Computed values

trigonal RuWN2 (space group P3m1, trigonal) was studied in PBEsol, where its density equals 11.66 g/cm³, its mean distance to the nearest neighbour equals 2.004 Å, its lattice constant a equals 2.836 Å, its lattice constant c equals 6.398 Å and its mean distance from the Ru site to its 4 nearest neighbours equals 1.991 Å.

Within PBEsol, B2 PdMn (-1% uniaxial strain along [001]) is found to have a density of 9.401 g/cm³, a mean distance to the nearest neighbour of 2.646 Å, a shortest distance from Pd to its first shell of neighbours of 2.646 Å, a longest distance from Pd to its first shell of neighbours of 2.646 Å and a mean transverse strain of 0.727 %.

rhombohedral HgPb3Te4 (space group R3m, rhombohedral) was studied in PBEsol, where its density equals 6.608 g/cm³, its mean distance to the nearest neighbour equals 2.968 Å, its lattice constant a equals 4.548 Å, its lattice constant c equals 56.07 Å and its mean distance from the Pb site to its 4 nearest neighbours equals 3.136 Å.

Within PBEsol, TaNiAl2 (space group I4/mmm) is found to have a density of 8.425 g/cm³, a mean distance to the nearest neighbour of 2.723 Å, a lattice constant a of 3.851 Å, a lattice constant c of 7.803 Å and a mean distance from the Al site to its 12 nearest neighbours of 2.735 Å.

In3P2As (space group P3m1) was studied in PBEsol, where its density equals 5.065 g/cm³, its mean distance to the nearest neighbour equals 2.559 Å, its lattice constant a equals 4.205 Å, its lattice constant c equals 10.30 Å and its mean distance from the In site to its 4 nearest neighbours equals 2.576 Å.

tetragonal GeGa2S4 (space group I-4m2, tetragonal) was studied in PBEsol, where its density equals 4.424 g/cm³, its mean distance to the nearest neighbour equals 2.402 Å, its lattice constant a equals 5.104 Å, its lattice constant c equals 9.807 Å and its mean distance from the Ga site to its 6 nearest neighbours equals 2.497 Å.

rhombohedral magnesium cyanamide (space group R-3m, rhombohedral) was studied in PBE, where its density equals 2.395 g/cm³, its mean distance to the nearest neighbour equals 1.479 Å, its lattice constant a equals 3.298 Å, its lattice constant c equals 14.20 Å and its mean distance from the Mg site to its 6 nearest neighbours equals 2.217 Å. In experiments on it, a = 3.273, c = 14.128 Å (powder X-ray diffraction).

Within r²SCAN, cubic sodium molybdate (space group Fd-3m, cubic) (-1% uniaxial strain along [001]) is found to have a density of 3.689 g/cm³, a mean distance to the nearest neighbour of 1.939 Å, a shortest distance from Na to its first shell of neighbours of 2.353 Å, a longest distance from Na to its first shell of neighbours of 2.387 Å and a mean transverse strain of 0.239 %. Experiment gives unstrained Na2MoO4 (cubic, H1_1 type, Fd-3m) a density of 3.6 g/cm³.

tetragonal MoCuBa2Se6 (space group I4/m, tetragonal) was studied in PBEsol, where its density equals 5.939 g/cm³, its mean distance to the nearest neighbour equals 2.641 Å, its lattice constant a equals 6.440 Å, its lattice constant c equals 12.24 Å and its mean distance from the Mo site to its 6 nearest neighbours equals 2.562 Å.

Within r²SCAN, monoclinic VSrAs2 (space group P2_1/c, monoclinic) is found to have a density of 4.355 g/cm³, a mean distance to the nearest neighbour of 2.557 Å, a lattice constant a of 6.821 Å, a lattice constant b of 8.843 Å, a lattice constant c of 7.751 Å and a β of the conventional cell of 109.8 °.

Within PBEsol, tetragonal Hf2PbSrO6 (space group P4_2/mcm, tetragonal) is found to have a density of 9.165 g/cm³, a mean distance to the nearest neighbour of 2.176 Å, a lattice constant a of 5.724 Å and a lattice constant c of 8.269 Å.

Within PBEsol, L12 Cu3Pd (space group Pm-3m, cubic) (-1.5% biaxial strain in the (001) plane) is found to have a density of 10.20 g/cm³, a mean distance to the nearest neighbour of 2.546 Å, a shortest distance from Pd to its first shell of neighbours of 2.546 Å, a longest distance from Pd to its first shell of neighbours of 2.592 Å and a strain normal to the (001) plane of 2.014 %.